Calculated properties

ordered YAs0.5P0.5 (#166) by DFT (r2SCAN) -> average volume per atom 24 Å³/atom
Pt3In2Bi (#191) by r²SCAN+rVV10 -> average volume per atom 21 Å³/atom
Ho5InTe4 (I4/m) by r²SCAN+rVV10 -> average volume per atom 29 Å³/atom
PrAgAs2 (#62) by r²SCAN+rVV10 -> average volume per atom 22 Å³/atom [expt.: volume 21.57 Å³/atom (diffraction)]
Mg3Al14O24 (#8) by r²SCAN+rVV10 -> average volume per atom 9 Å³/atom
ScPt5Si (P4/mmm) by DFT (r2SCAN) -> average volume per atom 16 Å³/atom
VZnGa2 (#123), spin polarization neglected by r²SCAN+rVV10 -> average volume per atom 14 Å³/atom
scandium zirconate (Sc4Zr3O12) (#148) by DFT (r2SCAN) -> average volume per atom 12 Å³/atom
TaRhGa (P-62m) by DFT (r2SCAN) -> average volume per atom 15 Å³/atom
barium squarate (BaC4O4) (#140) by hybrid DFT (HSE06) -> average volume per atom 14 Å³/atom [expt.: volume 13.94 Å³/atom (diffraction)]
CaZr4O9 (C2/m) by DFT (r2SCAN) -> average volume per atom 12 Å³/atom
Ba3SiI2 (#70) by r²SCAN+rVV10 -> average volume per atom 43 Å³/atom [expt.: volume 43.50 Å³/atom (diffraction)]
Ga17SbO18(AsO4)6 (#1) by r²SCANh -> average volume per atom 12 Å³/atom
Hg3VO2F6 (#166) by r²SCAN+rVV10 -> average volume per atom 14 Å³/atom
Ca3Ni2Ge3 (#63) by DFT-PBEsol -> average volume per atom 19 Å³/atom
lutetium(III) nitride (LuN) (#225) by DFT (r2SCAN) -> average volume per atom 13 Å³/atom [expt.: volume 13.53 Å³/atom (diffraction)]
GdPdCd (#189) by DFT (r2SCAN) -> average volume per atom 22 Å³/atom [expt.: volume 21.67 Å³/atom (diffraction)]
AgMg2AlSe4 (#121) by DFT (r2SCAN) -> average volume per atom 25 Å³/atom
KAg7B24O40 (#1) by r²SCANh -> average volume per atom 9 Å³/atom
Ba2CuAlF9 (#4) by r²SCAN+U -> average volume per atom 14 Å³/atom
La2Pd4Al3 (Cmce) by DFT-PBEsol -> average volume per atom 19 Å³/atom
D0a NbNi3 by DFT (r2SCAN) -> average volume per atom 12 Å³/atom [expt.: volume 12.44 Å³/atom (diffraction)]
CoAs (P63/mmc) by r²SCAN+rVV10 -> average volume per atom 13 Å³/atom [expt.: CoAs (Cmcm): volume 13.43 Å³/atom (diffraction)]
SrLaNi8B2 (#191) by DFT-PBEsol -> average volume per atom 13 Å³/atom
Ta3AlC2 MAX phase by DFT (r2SCAN) -> average volume per atom 13 Å³/atom [expt.: volume 13.18 Å³/atom (293 K, diffraction)]
FeGa35N36 (P3m1) by DFT (r2SCAN) -> average volume per atom 11 Å³/atom
Ba3Pt2Sb3 (#63) by DFT (r2SCAN) -> average volume per atom 32 Å³/atom
Zr7SnMo16O64 (#12) by rev-vdW-DF2 -> average volume per atom 16 Å³/atom
Bi3IrO7 (Cmcm) by DFT (r2SCAN) -> average volume per atom 14 Å³/atom
TaVB3 (#63) by DFT (r2SCAN) -> average volume per atom 9 Å³/atom
Cd2TeSe (I-42d) by r²SCAN+rVV10 -> average volume per atom 31 Å³/atom
Ca3GaN3 (#176) by DFT (r2SCAN) -> average volume per atom 16 Å³/atom